Simulation summary

| Crystal | Symmetry | Case | Functional | Remark | Result | observed |
|---|---|---|---|---|---|---|
| CaTi2Se5 | #5 | - | HSE06 hybrid DFT | - | ΔEf -1.3 eV atom⁻¹ | - |
| zinc-blende GaN | F-43m | +2% biaxial strain in the (110) plane | GGA-PBEsol | - | minimum optical phonon frequency ω_min at the Γ point (imaginary modes negative) 500.9 cm-1; average κL at 300 K 162.0 W/m-K; average κL at 300 K (isotopically pure) 220.0 W/m-K | unstrained GaN (P63mc): thermal conductivity = 2 W/(cm K), or 200 W/(m K) (300 K) |
| ordered GaTe0.5Se0.5 | #160 | - | DFT-LDA | without LO-TO splitting | top zone-centre optical mode 299 cm-1 | - |
| WMo2Re | #123 | - | v2-sregTM | - | calculated band gap 0.0 eV | - |
| Ge2SSe3 | Cm | -2.4% biaxial strain in the (001) plane | HSE06+D3(BJ) | - | calculated minimum vertical band gap 2.067 eV; E(ε) − E(0) 7.072 meV/atom; half-trace of the in-plane stress tensor (compression negative) -1.832 GPa | - |
| Zr3Si5 | #189 | - | MS0 | - | density of states within about 0.2 eV of the Fermi energy 0.497 states/eV per atom | - |
| ordered Ga0.5Al1.5PBi | #160 | - | MACE-MPA-0 (machine-learned potential) | - | minimum optical phonon frequency ω_min at the Γ point (imaginary modes negative) 34.16 cm-1 | - |
| wurtzite-derived Mg2PN3 | - | +2% equibiaxial strain in (100) | GGA-PBEsol | - | calculated minimum vertical band gap 4.273 eV | - |
| Ca2SrI6 | P-62m | - | HSE06 hybrid DFT | - | calculated band gap 4.1 eV | - |
| potassium metatantalate (KTaO3) | #38 | - | GGA-PBEsol | - | mean atomic volume 13 Å³ per atom | KTaO3 (Pm-3m): volume = 12.69 Å³/atom (298 K, diffraction) |
| InScAu2Si2 | #187 | - | r2SCAN meta-GGA | - | minimum optical phonon frequency ω_min at the Γ point (imaginary modes negative) 72.45 cm-1 | - |
| SrNiAuCd | #160 | - | GGA-PBEsol | - | mean atomic volume 23 Å³ per atom | - |
| La2Y2Sn2O | #139 | - | GGA-PBEsol | - | elastic tensor component C33 119.3 GPa; elastic tensor component C44 24.32 GPa; Poisson's ratio (Hill) 0.285; longitudinal sound velocity vl (polycrystalline) 4.364 km s⁻¹; S-wave velocity of the polycrystalline material 2.392 km s⁻¹; ΘD (elastic) 268.1 K | - |
| LaZn2Ga3 | P6/mmm | - | GGA-PBEsol | - | ΔEf -0.4 eV atom⁻¹ | - |
| ordered Ga0.5Al0.5P | #115 | at 3 GPa | GGA-PBEsol | without LO-TO splitting | top zone-centre optical mode 453 cm-1 | - |
| In6P3AsSb2 | #156 | -1.5% [1-100] uniaxial strain, lateral dimensions fixed | r2SCAN meta-GGA | without LO-TO splitting | top zone-centre optical mode 323 cm-1 | - |
| AlGaSe5 | #82 | - | r2SCAN meta-GGA | - | mean electronic dielectric constant ε∞ 8.644; static refractive index n(0) averaged over directions 2.940 | - |
| Mg2Ga3 | #166 | - | PET-OMat-S (machine-learned potential) | - | minimum optical phonon frequency ω_min at the Γ point (imaginary modes negative) 49.88 cm-1 | - |
| Sc3Ga | I4/mmm | - | PET-OMat-S (machine-learned potential) | - | mean atomic volume 21 Å³ per atom | - |
| HfTiNS | #186 | - | r2SCAN meta-GGA | - | mean atomic volume 13 Å³ per atom | - |
| Rb2LiBi | #63 | -1% equibiaxial strain in (001) | PET-OMat-S (machine-learned potential) | - | E(ε) − E(0) 0.556 meV/atom; half-trace of the in-plane stress tensor (compression negative) -0.217 GPa | - |
| YScGe2O7 | #5 | -1.6% equibiaxial strain in (001) | HSE06 hybrid DFT | without LO-TO splitting | top zone-centre optical mode 955 cm-1 | - |
| VNi2Zn | P4/mmm | on the lattice of VRu2Zn | GGA-PBEsol | - | c-axis Drude plasma frequency 4.411 eV; ρ0λ averaged over transport directions 8.258 10⁻¹⁶ Ω m²; in-plane ρλ product 8.009 10⁻¹⁶ Ω m²; c-axis resistivity–mean free path product 8.806 10⁻¹⁶ Ω m² | - |
| Ca3FeCu2O6 | C2/m | - | HSE12s | - | total magnetic moment per atom 0.5 μ_B/atom | - |